DFT results

SevenNet-l3i5 (machine-learned potential) predicts that HgPb4SeTe4 (space group I4/mmm, tetragonal) has a bulk elastic modulus of 29 GPa.

r2SCAN+rVV10 gives C10H8I2N2Ni (space group C2/c) a density ρ of 2.796 g/cc, an average nearest-neighbour interatomic distance of 1.291 Å, a lattice parameter a of 16.94 Å, a b of 9.673 Å, a c-axis length of 7.227 Å and a conventional unit cell angle β of 109.9 °.

DFT-r2SCAN gives Fe4MnTi (space group F-43m, cubic) (remark: doubtful) a mean density of states in a window of roughly ±0.2 eV centred on E_F of 0.427 states/eV per atom, a spin polarization near E_F of 39.16 % and a max. atomic spin moment m_s of 3.599 μ_B.

DFT-PBEsol gives IrSiP (space group Pmn21, orthorhombic) (+1.5% biaxial strain in the (010) plane, other dimensions held) (remark: doubtful: the gap is so narrow that the bands may be crossed or inverted) a theoretical smallest valence-to-conduction band gap at the same k-point of 0.733 eV.

DFT-PBEsol gives CaRuCoO6 (space group P-31m) a density ρ of 4.631 g/cc, an average nearest-neighbour interatomic distance of 1.925 Å, a lattice parameter a of 5.019 Å, a c-axis length of 9.733 Å and a ⟨d_NN⟩ (Ca site, 6-fold coordination) of 2.366 Å.

DFT-PBEsol gives zircon-type VScO4 (+2% biaxial strain in the (001) plane) an elastic strain energy of 7.232 meV per atom and an average in-plane normal stress (+ tensile, − compressive) of 4.944 GPa.

rev-vdW-DF2 gives GaTa2Cl6 (space group C2/m, monoclinic) (-1.5% biaxial strain in the (001) plane) a mean atomic volume of 22.6 Å³ per atom.

DFT (LDA) gives Ag2LiF4 (space group Fd-3m, cubic) a mean atomic volume of 13.0 Å³ per atom.

DFT-HSE06 gives TiAg2S2Te (space group Cmc21, orthorhombic) a theoretical smallest valence-to-conduction band gap at the same k-point of 1.731 eV.

rSCAN gives SnTe2 (space group Fd-3m, cubic) a mean atomic volume of 33.7 Å³ per atom.

DFT-HSE06 predicts that NbAlF3 (space group Pm-3m) has a mean atomic volume of 15.4 Å³ per atom.

DFT (LDA) gives ordered Nb3Al0.5Ga0.5 (space group Amm2, orthorhombic) a mean density of states in a window of roughly ±0.2 eV centred on E_F of 0.615 states/eV per atom.

r2SCAN+D3(BJ) gives PtVS2Se2 (space group Pm, monoclinic) (remark: doubtful: it includes the strain energy of another functional's geometry) a formation energy from the elements of -0.66 eV per atom.

DFT-PBEsol gives Ni2Y2CGe2 (space group C2/m, monoclinic) a theoretical E_g of 0.00 eV.

DFT-PBEsol predicts that ordered CaSi0.25Ge0.75 (space group Cm, monoclinic) has a formation energy from the elements of -0.68 eV per atom.

DFT-r2SCAN gives Sn2In6Ag2AuCu5 (space group Fmm2, orthorhombic) (-1.2% biaxial strain in the (010) plane) a mean atomic volume of 18.9 Å³ per atom.

DFT-PBEsol predicts that AlNi2Ti3 (space group P4/mmm, tetragonal) has a second-order elastic constant C33 of 194.4 GPa, a second-order elastic constant C44 of 64.35 GPa, a Poisson's ratio (Voigt–Reuss–Hill average) of 0.351, a longitudinal sound velocity v_l (polycrystalline) of 6.032 km s⁻¹, a v_t (polycrystal) of 2.887 km s⁻¹ and a θ_D^el of 400.6 K.

SCAN predicts that NbLaO4 (space group I41/amd, tetragonal) has a theoretical smallest valence-to-conduction band gap at the same k-point of 4.766 eV. As measured, NbLaO4 (monoclinic fergusonite, C2/c) has a band gap of 4.35 eV (powder, UV-vis diffuse reflectance).

DD-PBE0 gives C6H8N10O10 (space group P-1, triclinic) (+1% biaxial strain in the (001) plane, other dimensions held) a theoretical E_g of 5.13 eV.

DFT (LDA) predicts that AlSBr (space group C2/m, monoclinic) (remark: doubtful: it includes the strain energy of another functional's geometry) has a formation energy from the elements of -1.26 eV per atom.

DFT-PBEsol gives Zn2Au2Sr (space group P4/nmm, tetragonal) a mean atomic volume of 20.8 Å³ per atom.

DFT-r2SCAN predicts that Zr2Cu4Te5S (space group Cm, monoclinic) has a mean atomic volume of 24.5 Å³ per atom.

DFT-r2SCAN gives coesite (SiO2) (space group C2/c) (-1% biaxial strain in the (100) plane) a longest center-to-vertex distance in the Si coordination polyhedron of 1.621 Å and an out-of-plane strain ε_⊥ for the (100) orientation of 0.507 %.

r2SCAN+D3(BJ) gives TaZrHf2S8 (space group P3m1, trigonal) (at 8 GPa) a mean density of states in a window of roughly ±0.4 eV centred on E_F of 0.221 states/eV per atom.